α-NiS was studied in r²SCAN+D4, where its bulk modulus equals 118 GPa. When NiS (P63/mmc) is measured, the bulk modulus is 156 GPa (NiAs type, diamond-anvil powder XRD).
Within HSE06+D3, Reuss's bound, as under hydrostatic pressure, PdCrO2 (space group R-3m) is found to have a bulk modulus of 190 GPa.
Within B3LYP, L12 Ni3Si is found to have a bulk modulus of 203 GPa.
MgAgAs-type ErPdSb was studied in r²SCAN+rVV10, where its bulk modulus equals 104 GPa.
orthorhombic NaNO2 (space group Imm2) was studied in vdW-DF3-opt2, Reuss's bound, as under hydrostatic pressure, where its bulk modulus equals 28 GPa. As measured, it has a bulk modulus of 21.9 GPa (single crystal, X-ray diffraction in a diamond anvil cell).
Within vdW-DF-cx, cubic CeSn3 (space group Pm-3m) is found to have a bulk modulus of 67 GPa. Measurements on CeSn3 (Pm-3m) find a bulk modulus of 54 GPa.
rhombohedral Be2SiO4 (space group R-3) was studied in PET-MAD, Reuss's bound at 300 K, on a structure that the potential relaxed and DFT didn't, where its bulk modulus equals 176 GPa. Measurements on Be2SiO4 (R-3) find a bulk modulus of 208.6 GPa (phenakite, 298 K).
FeGe(OH)6 (space group P1) was studied in B3LYP, where its bulk modulus equals 73 GPa. Experimentally, FeGe(OH)6 (tetragonal stottite, P42/n) has a bulk modulus of 78.4 GPa (single crystal, 300 K, high-pressure single-crystal X-ray diffraction).